Task: estimate the r2SCAN+rVV10 result for Sc2BCl in R-3m.
Answer: mass per unit volume 3.26 g/cc, cohesive energy per atom 5.18 eV atom⁻¹ and Fermi-level density of states 0.146 per eV per atom

Q: What does r2SCAN+U give for RbCr2F6 in P212121?
A: The computed band gap is 1.89 eV.

Task: estimate the r2SCAN+U result for rhombohedral Mg3V2O5 in R3m.
Answer: enthalpy of formation -2.65 eV atom⁻¹

Q: What does r2SCAN+U give for monoclinic SrCa3FeO5 in P2/m?
A: The magnetization M is 0.00 μB per atom.

Task: estimate the r2SCAN+U fit to orders, Monte Carlo result for rhombohedral Ac2NiVO6 in R-3 (transition: Curie).
Answer: TC (energy-mapping method) 62 K

Q: What does PBE give for trigonal Ag2BaS2 in P-3m1?
A: The magnetization M is 0.00 μB per atom.

Measurements on K4BaU3O12 (Im-3m) find a volume of 16.59 Å³/atom (diffraction).
Task: estimate the r2SCAN+rVV10 result for rhombohedral K4BaU3O12 in R-3.
Answer: average volume per atom 16.7 Å³ per atom

Q: What does PBE give for orthorhombic La2GaGe2 in Cmcm?
A: The mass per unit volume is 6.52 g/cc, the signed distance to the hull of all other phases (positive above) is 31 meV per atom, the cohesive energy per atom is 4.48 eV atom⁻¹ and the Fermi-level density of states is 0.57 per eV per atom.

Task: estimate the HSE06 result for sulvanite Cu3NbSe4 in P-43m.
Answer: enthalpy of formation -0.67 eV atom⁻¹

Q: What does r2SCAN give for tetragonal BeGeP2 in I-42d?
A: The mass per unit volume is 3.41 g/cc and the cohesive energy per atom is 3.95 eV atom⁻¹.

Q: What does HSE06 give for cubic MgBe3Se4 in P-43m?
A: The computed band gap is 3.61 eV.

Task: estimate the an optimally tuned hybrid (PBE-based, with a spin-orbit correction) result for SbAsTe3 in R3c.
Answer: computed direct–fundamental bandgap difference (optimally tuned hybrid functional) 0.02 eV

Task: estimate the PBE result for BaCa2FeTe4Br in I4/mcm.
Answer: mass per unit volume 5.06 g/cc and cohesive energy per atom 3.59 eV atom⁻¹

Task: estimate the PBEsol+DMFT at 600 K result for monoclinic CrF2 (chromium(II) fluoride) in P2_1/c (double counting: following, kelvin: 600).
Answer: magnetic-ion contribution to the states at the poorer edge of the DMFT gap (0 if there is no gap or a wide band sets it) 91 %

Q: What does r2SCAN+D4 give for orthorhombic Zn2TeCl2 in P2_12_12_1?
A: The average volume per atom is 25.7 Å³ per atom.

Q: What does r2SCAN give for rhombohedral Gd2Re2Ni15 in R-3m?
A: The enthalpy of formation is -0.14 eV atom⁻¹.

Q: What does r2SCAN+rVV10 give for orthorhombic BaTiS3 (barium titanium sulfide) in C222_1?
A: The magnetization M is 0.00 μB per atom.

Task: estimate the r2SCAN+U result for MnOF2 in Cc.
Answer: enthalpy of formation -2.16 eV atom⁻¹

Task: estimate the r2SCAN+rVV10 result for cubic Ag2TcCl6 in Fm-3m.
Answer: mass per unit volume 4.31 g/cc, signed distance to the hull of all other phases (positive above) 166 meV per atom and cohesive energy per atom 3.06 eV atom⁻¹

Q: What does r2SCAN give for orthorhombic Yb2Ga3Pb3 in Pmmm?
A: The enthalpy of formation is -0.35 eV atom⁻¹.

Q: What does r2SCAN give for hexagonal Y5Sn3 in P6_3/mcm?
A: The mass per unit volume is 5.80 g/cc, the signed distance to the hull of all other phases (positive above) is -84 meV per atom, the cohesive energy per atom is 4.66 eV atom⁻¹ and the Fermi-level density of states is 0.51 per eV per atom.

Q: What does r2SCANh give for tetragonal MgZnSe2 in I-42d?
A: The magnetization M is 0.00 μB per atom.

Q: What does r2SCAN+rVV10 give for triclinic LiAgB2O4 in P1?
A: The modulus of elasticity in shear is 28.5 GPa and the elastic modulus (E) is 74.6 GPa.

Task: estimate the r2SCAN+U result for tetragonal Hg2MnF6 in I4/m.
Answer: mass per unit volume 4.96 g/cc and signed distance to the hull of all other phases (positive above) 157 meV per atom

Task: estimate the r2SCAN result for rhombohedral SrPtZn2 in R-3m.
Answer: average volume per atom 20.1 Å³ per atom

Q: What does PBEsol give for rhombohedral Li4ZnFe3O8 in R-3m?
A: The frontier d-electron bandwidth W is 3.19 eV, the maximum hopping amplitude t_max of the frontier d bands is 0.330 eV and the frontier d-level spread is 1.92 eV.

Task: estimate the r2SCAN result for hexagonal Mn2SnSb in P6_3/mmc.
Answer: mass per unit volume 6.78 g/cc, cohesive energy per atom 3.13 eV atom⁻¹ and Fermi-level density of states 0.317 per eV per atom

Task: estimate the r2SCAN result for cubic GdNi4Au in F-43m.
Answer: average volume per atom 14.0 Å³ per atom

Task: estimate the r2SCAN+U result for triclinic Bi4CuCoO8 in P-1 (remark: the magnetic order is undecided).
Answer: magnetization M 0.00 μB per atom

Q: What does r2SCAN+U give for orthoferrite YFeO3?
A: The magnetization M is 0.00 μB per atom.

As measured, BiOF (P4/nmm) has a volume of 14.66 Å³/atom (diffraction).
Task: estimate the HSE06 result for tetragonal BiOF (bismuth oxyfluoride) in I4/m.
Answer: average volume per atom 19.7 Å³ per atom

Q: What does r2SCAN give for KPtHfTe3 in P21/m?
A: The average volume per atom is 30.2 Å³ per atom.